Calculated properties

crystal, space group, system, functional, remark, result, expt.
InBAsSb, R3m, -, PBE, doubtful, elastic constant C44 32.75 GPa; Poisson's ratio (Hill average) 0.262; Vickers hardness (empirical estimate) 5.252 GPa; longitudinal speed of sound in a polycrystal 4.383 km/s; transverse speed of sound in a polycrystal 2.488 km/s; elastic Debye temperature 286.2 K, -
Ni3Fe, I4/mmm, "uniaxial [110] strain of +1.5%, laterally clamped", PBE, -, mean distance to the nearest neighbour 2.504 Å; shortest distance from Fe to its first shell of neighbours 2.504 Å; longest distance from Fe to its first shell of neighbours 2.541 Å, -
AlNbO4, Pnc2, -, PBEsol, without LO-TO splitting, highest zone-center phonon 866 cm-1, -
ordered Mg0.25Cd0.5Zn0.25Te, Cm, -0.5% axial strain in the [001] direction, PBE, -, longest distance from Zn to its first shell of neighbours 2.734 Å; mean transverse strain 0.159 %, -
WTe2, Pmn21, -, r²SCAN+D3(BJ), -, density of states within about 0.4 eV of the Fermi level 0.245 states/eV per atom, -
ReMoS4, -, two-dimensional crystal, PBEsol, -, work function 4.52 eV, -
Na2GeO3, Cmc2_1, at 5 gigapascals, LDA, -, electron effective mass 0.42 m_e, -
ordered Mg0.5Cd0.5WO3, Pmn2_1, -, PBE, doubtful: it includes the strain energy of another functional's geometry, formation energy -1.71 eV/atom, -
CuGaSeTe, P-3m1, -, PBE+D3(BJ), -, formation energy -0.05 eV/atom, -
ordered WS0.5SeTe0.5, Cm, [001]–[010] shear strain: +1.2%, rev-vdW-DF2, -, energy relative to the unstrained cell 0.698 meV/atom; shear stress 0.875 GPa, -
Be3Mn, Pm-3m, -, r2SCAN, -, magnetic moment 0.34 μB/atom, -
HfCl4, P2/c, -, PBE+D3(BJ), -, lattice constant a 6.312 Å; lattice constant b 7.376 Å; lattice constant c 6.186 Å; density 3.899 g/cm³; mean distance to the nearest neighbour 2.385 Å; β of the conventional cell 108.7 °, "a = 6.327, b = 7.377, c = 6.2 Å (diffraction, on the paper's own axes), density = 3.9 g/cm³"
Sc2O3, R-3c, -3% axial strain in the [1-100] direction, rev-vdW-DF2, -, "energy relative to the unstrained cell 7.805 meV/atom; uniaxial stress, positive in tension -7.083 GPa", -
TaS2, -, "two-dimensional crystal, -2% equibiaxial in-plane strain", LDA, -, density of states within about 0.2 eV of the Fermi level 0.743 states/eV per atom, -
PtSe2, Pa-3, -, MACE-MPA-0 (machine-learned potential), -, volume 20.0 Å³/atom, PtSe2 (P-3m1): volume = 20.18 Å³/atom (diffraction)
Ge2N2O, Cmc21, -1% biaxial strain in the (010) plane, PET-OMat-S (machine-learned potential), -, volume 14.0 Å³/atom, unstrained Ge2N2O (Cmc21): volume = 13.68 Å³/atom (diffraction)